Within B1WC, Pb_Sn in SnAg2MgSe4 (No. 82) (1/4 substitution) (remark: doubtful) is found to have a computed widest gap near the Fermi level of 0.903 eV.
VRb2F2Cl4 (No. 12) was studied in HSEsol, where its computed widest gap near the Fermi level equals 2.973 eV, its computed gap between filled and empty levels equals 2.973 eV and its largest spin moment on one atom equals 0.817 μB.
Within LDA, 2H-ZnS is found to have a computed widest gap near the Fermi level of 2.222 eV and a computed gap between filled and empty levels of 2.222 eV. As measured, it has a band gap of 3.91 eV (2H, 2 K, gap at Gamma).
In5AgTe8 (No. 111) was studied in DD-r2SCANH, where its computed widest gap near the Fermi level equals 1.241 eV and its computed gap between filled and empty levels equals 1.241 eV. When it is measured, the band gap is 1.11 eV (optical).
Within HSE, Sb substituting for S (3-fold site) in Al2S3 (I41md) (1 in 24) is found to have a computed widest gap near the Fermi level of 1.462 eV, a computed gap between filled and empty levels of 1.183 eV, a net spin moment of the cell of 1 μB and a largest spin moment on one atom of 0.327 μB. When undoped Al2S3 (α, P61) is measured, the band gap is 4.1 eV (300 K).
Within LDA, MgCdZn2Te4 (P3m1) is found to have a computed widest gap near the Fermi level of 0.907 eV and a computed gap between filled and empty levels of 0.907 eV.
Within HSE06+D3(BJ), Sb_Se (next to 3 Mo) in MoWS2Se2 (No. 156) (1/8 substitution) is found to have a computed widest gap near the Fermi level of 1.133 eV and a computed gap between filled and empty levels of 0.000 eV. In experiments on MoWS2Se2 (alloy, P63/mmc), the optical gap is 1.74 eV (nanostructure, UV-Vis absorbance).
La4N2O3 (No. 12) was studied in HISS, where its computed widest gap near the Fermi level equals 3.014 eV and its computed gap between filled and empty levels equals 3.014 eV.